Computed values

We ran r2SCAN+rVV10 on a free-standing (100) film of 8 cation layers cut from tetragonal (P42/nmc) HfO2 (indexed on a 3.6 × 3.6 × 5.2 Å cell, with 3 × (O added as a peroxide) on each face per 37 Å² cell) (remark: not checked against measurements; it may have no barrier to the lower form; only metastable; the k-mesh can miss a band edge) and found that its bulk-referenced EA on the higher-vacuum-level side of the slab is 3.88 eV and its E_vac − E_CBM(bulk) at the face with the lower vacuum level is 3.48 eV.
When an O atom (bonded to 2 In and 2 Zn; 2.69 Å from the defect) at an O vacancy holding two H (charge 0; as two H on metals; the missing O was bonded to 3 In and 1 Ga; nearest metals Ga at 1.7 Å, In at 2.1 Å, In at 2.3 Å, In at 2.6 Å and Zn at 3.4 Å) in amorphous InGaZnO₄ is calculated with LAK on r2SCAN geometries (remark: such values missed their lab check; a learned potential made the glass), the ¹⁷O NMR quadrupolar coupling parameter C_Q is 3.78 MHz.
We ran DFT (r2SCAN) on a substitutional Se impurity at the N site (Se_N) in β-silicon nitride (P6₃/m) (on the N site with 3 Si neighbours at a mean 1.73 Å, net spin 1 μB at charge +2 and 0 μB at charge +1, in a metastable form at charge +1) (remark: one charge would lose its carrier to a band; from an extrapolated curve; such values missed their lab check) and found that its Franck–Condon relaxation energy in charge state +2 after a vertical transition from charge state +1 is 0.55 eV and its S_HR in charge state +2, from the geometry of charge state +1 is 8.2.
When a substitutional Ge impurity at the N site (Ge_N) in dititanium nitride (P4₂/mnm) is calculated with DFT (r2SCAN) (remark: not checked against measurements), the Ge impurity formation energy, referenced to bulk Ge and N₂ is 6.04 eV.
When a single MoS₂ layer (BcB) between a lower WS₂ layer (AbA) and an upper WS₂ layer (CaC) (sites lettered from the bottom, anions in capitals, strained to a common lattice) is calculated with rev-vdW-DF2 with spin-orbit coupling (remark: not checked against measurements), the VB edge position at Γ relative to E_vac on the upper side is -5.552 eV, the layer 1 contribution to the VBM (layers counted from the bottom) is 16 %, the layer 2 contribution to the VBM (layers counted from the bottom) is 51 %, the layer 3 contribution to the VBM (layers counted from the bottom) is 34 %, the CB edge position (0.53 of the way from the zone centre to K) vs. top vacuum level is -4.488 eV and the layer 1 contribution to the CBM (layers counted from the bottom) is 29 %.
We ran binary-encounter-Bethe (BEB) theory on Hartree-Fock orbitals with an ωB97M-V threshold on gaseous CH2SiH3 (name: silylmethyl radical) and found that its peak electron-impact TICS is 6.99 Å².
When CH₂C(C)CH adsorbed on the N-terminated (101̄1) surface of ε-TaN is calculated with rev-vdW-DF2 (remark: this method missed its lab check), the formation energy w.r.t. CH₄(g) + H₂(g) is 3.97 eV.
When the formation of [Zn(NCS)(H₂O)₅]⁺ from [Zn(H₂O)₆]²⁺ and NCS⁻ with release of H₂O in aqueous solution (ligand, in any protonation state: thiocyanate) is calculated with PBE0-D3(BJ)/SMD//B3LYP-D4 with no outer waters (remark: the same calculation in ωB97M-V/SMD missed its lab check; the method's mean absolute error on like measurements is 8.8 log units), the common logarithm of the equilibrium binding constant at 25 °C is 6.0.
When the reaction RuO4 → RuO4* (between the inhibitors) at a full inhibitor layer of butanal (bound by butanal → C4H7O* + ½ H2; 3.8 per nm²) on pristine Ru(0001) (1.57 nm² cell) is calculated with optB88-vdW//r2SCAN+rVV10 (remark: not checked against measurements; the inhibitors move aside, over an unknown barrier; the top may be a constrained point on the way into the layer), the transition-state level, with the zero of energy at the separated reactants is -0.47 eV.
When gaseous RhCl(CO)3⁺ (doublet, cation of: tricarbonylchlororhodium) is calculated with ωB97X-D3(BJ), the Hirshfeld atomic charge of Rh is 0.55 e, the Hirshfeld atomic charge of Cl is -0.17 e, the lowest carbonyl ligand Hirshfeld charge q(CO) is 0.18 e, the maximum Hirshfeld ligand charge q_max(CO) is 0.22 e, the Hirshfeld atomic spin population of rhodium is 0.97 and the Hirshfeld atomic spin population of chlorine is 0.00.
When the (111) iridium monosilicide surface (Pnma) (outer planes as cut: Ir/Si2/Ir/Si at depths of 0.0/0.1/0.2/0.5 Å, axes: 5.6 × 3.3 × 6.3 Å) is calculated with RPBE//rev-vdW-DF2 (remark: not checked against measurements), the vacuum work function is 4.73 eV. Measurements on IrSi (Pnma) find a work function of 5.08 eV (photoemission in UHV).
We ran hybrid DFT (HSE06) on the molecular O₂ interstitial defect in amorphous GaZnO (Ga/Zn = 2/1) (at a site beside a void where it rests at charge 0 as a triplet O2 molecule, with O bonded to Zn at 2.34 Å, and O bonded to no metal) (remark: a learned potential made the glass; not checked against measurements, and a related check on crystals missed; one site in one model; includes a lasting rearrangement of the glass) and found that its E_CBM - E(0/-2) is 0.92 eV and its E_CBM - E(0/-1) is 1.17 eV.
We ran PBE0-D3(BJ)//ωB97X-D3(BJ) on the gas-phase dissociative ionization e⁻ + CuCp(NMe3) → CuCp⁺ + NMe3 + 2 e⁻ (remark: not checked against measurements) and found that its thermochemical threshold at 0 K is 8.98 eV.
When heavily germanium-doped GaN (P63mc, 6.25% of the nitrogen replaced, 2.7×10²¹ dopant atoms/cm³) (periodic array of neutral dopants, at the undoped r2SCAN lattice, no spin-orbit coupling) is calculated with TASK on r2SCAN geometries (remark: not checked against measurements; the valence band edge is ill-defined), the calculated mean energy of the third-lowest majority-spin impurity band in the gap (above the valence band edge) is 1.43 eV, the calculated bottom of the third-lowest majority-spin impurity band in the gap (above the valence band edge) is 0.75 eV, the calculated top of the third-lowest majority-spin impurity band in the gap (above the valence band edge) is 2.01 eV, the filling of the third-lowest majority-spin impurity band in the gap is 81 %, the share on Ge of the third-lowest majority-spin impurity band in the gap is 33 % and the share on Ge's neighbors of the third-lowest majority-spin impurity band in the gap is 28 %.
When the reaction SiH4 → SiH3* + H* (dissociative adsorption) on TiN(100) surface without adsorbates (1.16 nm² cell) is calculated with r2SCAN+rVV10 (remark: not checked against measurements; its electronic state is in doubt), the energy of adsorption before reaction, with negative values for bound states is -0.48 eV and the E(product) − E(separated reactants) is -0.28 eV.
When the C54 TiSi2(001) / 6.8 H atoms per nm² / C54 TiSi2(001) junction (listed from the bottom up, close-packed rows parallel, with a the shortest axis and c the longest) is calculated with RPBE (remark: the same calculation in r2SCAN missed its lab check; an idealized interface), the work of separation along the weakest cleavage plane is 2.81 J m⁻².